First-principles data

Formula & Symmetry & System & experiment & Method & Remark & Result \\
\hline
calcite-type scandium borate & - & (11$\bar{2}$0)-plane biaxial strain: +2%, cell clamped out of plane & - & CHGNet 0.3.0 (machine-learned potential) & - & E$_{strain}$ 8.633 meV/atom; mean in-plane stress (negative in compression) 6.375 GPa \\
marcasite FeS2 & Pnnm & - & - & r²SCAN+SOC & - & computed E$_g$^dir 1.634 eV \\
fcc iridium & - & - & C44 256 GPa (single crystal, 300 K), Poisson's ratio 0.26 (fcc, 293 K), longitudinal speed of sound 5.38 km/s (298 K), transverse speed of sound 3.145 km/s (298 K, quasi-isotropic), Debye temperature 425 K (fcc, 0 K) & DFT (PBEsol) & - & elastic modulus C$_{44}$ 282.4 GPa; Poisson's ratio (Voigt–Reuss–Hill average) 0.243; longitudinal wave speed c$_L$ in a polycrystal 5.614 km s⁻¹; polycrystalline transverse sound velocity 3.271 km s⁻¹; Debye temperature derived from elastic moduli 447.4 K \\
In4 S2 Se1 Te1 & - & nanosheet & - & DFT (PBE) & doubtful & CBM depth below vacuum 4.58 eV \\
GeSi2 & Cm & +0.75% uniaxial strain along [001] & - & DFT (PBE) & - & lattice parameter along the a axis 14.58 Å; b 3.918 Å; lattice parameter c 9.447 Å; D$_{calc}$ 3.300 g/cm^3; mean nearest-neighbor separation 2.392 Å; d$_{min}$(Si–first shell) 2.364 Å \\
trigonal O8 Si3 Ti1 & P3m1 & - & - & DFT (PBEsol) & - & lattice parameter along the a axis 5.381 Å; lattice parameter c 8.979 Å; D$_{calc}$ 1.918 g/cm^3; mean nearest-neighbor separation 1.630 Å; d$_{min}$(Ti–first shell) 1.770 Å; distance from titanium to the furthest atom in its first coordination sphere 1.812 Å \\
Pb2HfSnO6 & I4mm & - & - & SevenNet-0 (machine-learned potential) & - & cell volume per atom 14.3 Å3/atom \\
tetragonal Al4 Ca1 Pb1 Se8 & P422 & - & - & revPBE & - & m$_e$* 0.39 m0 \\
tetragonal C2 Nb1 Ti1 & P4/mmm & - & - & DFT (PBE) & - & cell volume per atom 10.8 Å3/atom \\
tetragonal C1 Si3 & P$\bar{4}$m2 & under +2.25% shear between [100] and [001] & - & PET-MAD-S 1.6 (machine-learned potential) & - & E$_{strain}$ 2.686 meV/atom; shear component of the stress tensor 2.593 GPa \\
TiSiO4 & P2 & +1.5% shear strain between [100] and [001] & - & r2SCAN meta-GGA & doubtful & m$_e$* 5.67 m0 \\
cubic Ir2 Y1 & Fd$\bar{3}$m & keeping the YAl$_2$ lattice & - & r2SCAN meta-GGA & - & mean nearest-neighbor separation 2.935 Å; mean Ir-site bond distance (CN = 6) 2.775 Å \\
hexagonal silicon carbide (SiC) & P$\bar{6}$m2 & - & - & DFT (PBE) & - & average DOS within approximately ±0.2 eV of the Fermi level 0.285 states/eV per atom; mean Fermi speed 10.77 10⁵ m/s; ΔE relative to P3m1 1078 meV/atom \\
NaHHf2O5 & Cm & - & - & DFT (PBE) & - & formation energy -2.63 eV atom⁻¹ \\
monoclinic Al3 Cu1 Ti2 & Cm & (010)-plane biaxial strain: -0.75% & - & EAM (force field) & - & cell volume per atom 16.2 Å3/atom \\
rhombohedral ordered Sc$_{0.5}$Al$_{0.5}$N & R$\bar{3}$m & (10$\bar{1}$0)-plane biaxial strain: +1% & - & rev-vdW-DF2 & doubtful & m$_e$* 0.37 m0 \\